Simulation summary

C7H8N4S in P21, no. 4, under biaxial strain of -3% in the (001) plane, other dimensions fixed by RS-DDH -> calculated direct band gap 5.018 eV
LiS3Ta in Pnma, no. 62, +2% isotropic strain within the (010) plane by HSE06 -> calculated direct band gap 1.539 eV
Hg3MgS2Se2 in R3m, no. 160 by HSE06 -> calculated direct band gap 0.519 eV
C3H3BrO2 in Cmc21, no. 36, P = 2 GPa by rVV10 -> calculated direct band gap 2.695 eV
AsCaMgPSr in Cmc21, no. 36, +2.4% isotropic strain within the (100) plane by HSE06 -> calculated direct band gap 2.043 eV, energy difference ΔE with respect to the unstrained lattice 7.677 meV/atom, half-trace of the in-plane stress tensor (compression negative) 1.997 GPa
ideal beta-cristobalite O2Si, uniaxial strain ∥ [111]: +4.5% by PBE0@PBE -> calculated direct band gap 7.669 eV; vs experiment: unstrained O2Si (P42/mnm): optical gap 8.75 eV (single crystal, 290 K, optical absorption threshold)
Bi2OSr5Te in P4/mmm, no. 123 by TASK -> calculated direct band gap 2.013 eV
As4Se7Sn in P-3m1, no. 164, uniaxial strain ∥ [11-20]: -1.2% by r2SCAN+rVV10 -> calculated direct band gap 0.444 eV
BiSbSeTe2 in R3m, no. 160 by B1WC -> calculated direct band gap 0.572 eV
Al4GaN5 in I-4, no. 82, uniaxial strain ∥ [110]: +3% by evGW0@r2SCAN -> calculated direct band gap 5.205 eV
Ba2UP2O10 in C2/m, +0.75% biaxial strain in the (100) plane by DD-PBE0 -> calculated direct band gap 6.264 eV
beta-acetonitrile (C2H3N), uniaxial strain ∥ [010]: +3% by rVV10 -> calculated direct band gap 6.387 eV
Mo3Se4Te2 in P3m1, no. 156, P = 3 GPa by TASK -> calculated direct band gap 0.856 eV
AgYS2 in R3m by HSE06 -> calculated direct band gap 3.345 eV, directional harmonic mean hole mass ⟨1/mh*⟩⁻¹ 0.566 m_0, median photon energy of the optical transitions 6.811 eV
C10H14O4Pt in P-1, no. 2 by GLLB-SC -> calculated direct band gap 3.991 eV
AuCdKS2 in P2/c, no. 13, lattice fixed to that of KAuCdSe2 by mBEEF -> calculated direct band gap 2.815 eV
GeIn2O6Zn in R3, no. 146 by PBEsol -> calculated direct band gap 1.618 eV
C10H8FNO2S in P-1, no. 2 by HSE06+D3 -> calculated direct band gap 5.273 eV
normal spinel Al2MgO4 by r2SCAN -> calculated direct band gap 6.239 eV
C17H10N5O8Te4 in P-1, no. 2 by DD-r2SCANH (remark: doubtful: the k-mesh, or the interpolation on it, may be too coarse) -> calculated direct band gap 1.389 eV
Mg2O3Zn in P-3m1, no. 164 by AM05 -> calculated direct band gap 3.168 eV
FrK2NbO4 in I-42m, no. 121, [110]–[001] shear strain: +4.5% by B3PW91 -> calculated direct band gap 5.500 eV
CdGa2N2O4Zn3 in P1, no. 1 by HSE06 -> calculated direct band gap 2.192 eV
Cu2S3Ti in Cc, no. 9 by HSE06 -> calculated direct band gap 1.542 eV